Computed values

| formula | symmetry | system | lab value | method | remark | result |
|---|---|---|---|---|---|---|
| Ge3Hf3N8 | R3 | - | - | PET-OMat-S (machine-learned potential) | - | formation energy -0.7 eV atom⁻¹ |
| AgLiClBr | P3m1, No. 156 | - | - | GW (G0W0@PBE) | - | theoretical lowest direct band-gap energy E<sub>dir</sub> 3.922 eV |
| In<sub>2</sub>AlBN<sub>4</sub> | Pm, No. 6 | - | - | PBEsol | doubtful | reciprocal of the direction-averaged inverse hole effective mass 0.986 m0 |
| lithium tetrafluoroaluminate | Cmmm, No. 65 | - | - | PBEsol | - | density 3.077 g/cc; mean nearest-neighbour distance 1.828 Å; a-axis lattice constant 6.177 Å; b-axis length 6.715 Å; length of lattice vector c 2.860 Å; average nearest-neighbor distance at the 8-coordinate Li site 2.230 Å |
| Dy<sub>2</sub>Ni<sub>2</sub>Sn | P4/mbm, No. 127 | - | - | PBE | 4f levels left out | theoretical band gap on the k-point mesh, which may exceed the true gap (0 if below 0.1 eV) 0.00 eV |
| MgZn<sub>2</sub>O<sub>3</sub> | Imm2, No. 44 | +1% uniaxial strain along [010] | - | PBE | - | d<sub>max</sub> from Mg to its first coordination shell 1.990 Å; mean ε<sub>trans</sub> -0.355 % |
| Sr<sub>3</sub>HfZr<sub>2</sub>O<sub>9</sub> | P4/mmm, No. 123 | +2% uniaxial strain along [001] | - | r2SCAN | - | a-axis lattice constant 4.120 Å; length of lattice vector c 12.66 Å; density 5.933 g/cc; mean nearest-neighbour distance 2.238 Å; min. Hf–1NN distance 2.060 Å; d<sub>max</sub> from Hf to its first coordination shell 2.084 Å |
| Mg3CdZn2O6 | Cm | +3% uniaxial strain along [010], other dimensions held | - | PBEsol | doubtful: the differences between the cells may be largely numerical noise or rounding | average electron effective mass 0.24 m0 |
| WNbO4 | Cmmm | - | - | PBE | - | average volume per atom 12 Å3/atom |
| Ti7C3N4 | I4mm | at 3 GPa | - | PBEsol | - | a-axis lattice constant 2.988 Å; length of lattice vector c 29.64 Å; density 5.359 g/cc; mean nearest-neighbour distance 2.103 Å; min. N–1NN distance 2.086 Å; d<sub>max</sub> from N to its first coordination shell 2.135 Å |
| cubic caesium antimonide | - | -2.4% uniaxial strain along [110] | unstrained Cs3Sb (alloy, Fd-3m): band gap = 1.6 eV (300 K) | RPBE | - | theoretical lowest direct band-gap energy E<sub>dir</sub> 1.448 eV |
| Si<sub>5</sub>Ge<sub>7</sub> | C2, No. 5 | - | - | PBEsol | doubtful | average electron effective mass 0.16 m0 |
| cubic niobium(IV) carbide | - | at 4.5 GPa | NbC (Fm-3m) at ambient pressure: volume = 11.16 Å³/atom (diffraction) | LAK | - | average volume per atom 11 Å3/atom |
| fcc nickel | - | started as Fmmm | saturation moment per atom = 0.604 μB (fcc, 0 K) | PBE | - | net spin moment 0.7 μ_B/atom |
| Fe<sub>5</sub>B<sub>2</sub>Si | I4/mcm, No. 140 | -2.4% biaxial strain in the (001) plane | unstrained Fe5B2Si (tetragonal Cr5B3 type, I4/mcm): a = 5.541, c = 10.339 Å (20 K, powder XRD) | PBE | - | a-axis lattice constant 5.375 Å; length of lattice vector c 10.57 Å; density 7.157 g/cc; mean nearest-neighbour distance 2.082 Å; min. Si–1NN distance 2.334 Å; d<sub>max</sub> from Si to its first coordination shell 2.642 Å |
| Mn3Fe5 | Cmm2 | at 12 GPa | - | PBEsol | - | d<sub>max</sub> from Fe to its first coordination shell 2.393 Å; volume change -4.484 % |